DFT results

Calculations on VCu3O6 [P-1, triclinic] with r2SCAN yield a volume per atom of 10.6 A^3/atom. With r2SCAN, we obtain for ZrSr3Se5 [C2/m, monoclinic] a volume per atom of 32.0 A^3/atom. Calculations on CoNi2S6 [Pbca, orthorhombic] with r2SCAN yield a volume per atom of 14.9 A^3/atom. Calculations on Mn2TiZrGe2 [P-62m, hexagonal] with r2SCAN yield a volume per atom of 16.2 A^3/atom. Calculations on GaBiBa2O5 [Pbcm, orthorhombic] with r2SCAN+U yield a volume per atom of 16.2 A^3/atom. Calculations on Sr2YBiO6 [Pn-3] with r2SCAN yield a volume per atom of 15.0 A^3/atom. With r2SCAN, we obtain for HfAg2GeO5 [Pbcn, orthorhombic] a volume per atom of 14.1 A^3/atom. Calculations on HgSr [Pm-3m, cubic] with r2SCAN yield a volume per atom of 31.2 A^3/atom. As measured, it has a volume of 30.16 Å³/atom (diffraction). Calculations on LaWO5 [P1] with r2SCAN+rVV10 yield a volume per atom of 12.7 A^3/atom. Calculations on MnCrAsF [Pmmn, orthorhombic] with r2SCAN+rVV10 yield a volume per atom of 15.0 A^3/atom. Calculations on Gd3Nb4O3 [C2/m] with r2SCAN yield a volume per atom of 18.1 A^3/atom. With r2SCAN, we obtain for WB2O5 [P21/c, monoclinic] a volume per atom of 8.0 A^3/atom.